DFT results

We ran DFT-PBEsol on sodium (space group No. 194) and found that its ρ_0 × λ (∥ c) is 13.89 10⁻¹⁶ Ω m².
We ran r²SCAN0 on the neutral Vac_Zn defect (site 1 of 4) in ordered ZnSi0.75Ge0.25N2 (space group No. 1) (32 atoms/cell) and found that its calculated largest eigenvalue gap in the neighborhood of the Fermi level is 2.555 eV, its calculated E_LUMO − E_HOMO is 1.927 eV, its net spin magnetic moment per cell is 2 Bohr magnetons and its largest local spin magnetic moment μ_spin is 0.584 Bohr magnetons.
When a (001) thin film of nickel(II) sulfide (t ≈ 14 Å, outermost S atoms replaced with Te) is calculated with DFT-PBEsol, the density of states N(E) averaged over approximately E_F ± 0.2 eV is 0.703 states/eV per atom.
When the (11-20) surface of Ga3PAsSb (space group P3m1) (8.1 Å film) is calculated with PET-OMAD-S (machine-learned potential), the surface formation energy is 0.6 J/m².
When the (1 0 0) facet of ordered Ge0.8Si0.2 (space group No. 12) (17.1 Å layer with hydrogen surface passivation) is calculated with HSEsol (remark: doubtful: the cell's symmetry or starting geometry may have kept it from a lower structure), the calculated smallest direct gap is 1.470 eV. When Ge0.8Si0.2 (hexagonal (lonsdaleite, 2H) random alloy, P63/mmc) is measured, the band gap is 0.57 eV (nanostructure, 4 K, photoluminescence).
When the (001) surface of MnS2 (space group Pa-3) (5.4 Å film) is calculated with DFT (r2SCAN), the magnetic moment per atom is 1.0 Bohr magnetons per atom.
We ran PBE+D3(BJ) on rock-salt barium oxide and found that its polycrystalline longitudinal sound velocity is 4.691 km s⁻¹, its transverse elastic wave velocity in the polycrystal is 2.700 km s⁻¹ and its Debye temperature from elastic constants is 319.0 K. When it is measured, the longitudinal speed of sound is 4.523 km/s (rock salt, 298 K, adiabatic, Hill average of single-crystal constants, ultrasonic pulse), the transverse speed of sound is 2.43 km/s (rock salt, polycrystal) and the Debye temperature is 291 K (NaCl structure, from elastic constants, from measured elastic constants).
When Cd2Zn4S3Te2Se (space group No. 8) is calculated with PBEsol+D3(BJ) (remark: doubtful: it includes the strain energy of another functional's geometry), the mixing energy relative to Cd2Zn4S3Te3 and Cd2Zn4S3Se3 in the Cm structure is 23.04 meV atom⁻¹.
We ran DFT (r2SCAN) on IrPd2Ni3Si3 (space group Amm2) and found that its density of states N(E) averaged over approximately E_F ± 0.4 eV is 0.370 states/eV per atom and its mixing energy relative to PdNiSi and IrNiSi in the P-62m structure is -5.204 meV atom⁻¹.
When the (100) surface of LaPdGa3 (space group I-4m2) (4.2 Å film) is calculated with MACE-MPA-0 (machine-learned potential), the surface formation energy is 0.9 J/m².
We ran MACE-MPA-0+D3(BJ) (machine-learned potential) on the (010) surface of CdZnO2 (space group Pmc21) (18.0 Å film) and found that its surface formation energy is 1.0 J/m².
When Pd2TeS3 (space group P21) is calculated with MACE-MPA-0 (machine-learned potential), the shear modulus (VRH average) is 23.40 GPa, the modulus of elasticity (Hill average) is 64.07 GPa and the maximum zone-centre phonon frequency ω_max of the modelled cell is 273.2 cm-1.
We ran DFT-PBEsol on PtPdGe2 (space group No. 26) and found that its unit cell dimension a is 3.642 Å, its lattice parameter b is 6.141 Å, its cell parameter along the c axis is 5.713 Å, its density is 11.61 g/cm^3, its ⟨d_NN⟩ is 2.484 Å and its min. internuclear distance is 2.473 Å.
When the (0 1 0) facet of Ga2AlAsSb2 (space group No. 44) (slab thickness = 4.3 Å) is calculated with DFT-PBE, the ⟨d_NN⟩ is 2.550 Å, the film thickness measured between the outermost atomic centers is 2.835 Å and the min. internuclear distance is 2.431 Å.
When the (0001) facet of PbTi3 (space group No. 194) (slab thickness = 7.0 Å) is calculated with rSCAN, the workfunction is 4.3 eV.
We ran WC on a neutral Al vacancy (site 1 of 3) in GaAl3As4 (space group P2/m) (32-atom cell) and found that its density of states N(E) averaged over approximately E_F ± 0.4 eV is 0.425 states/eV per atom.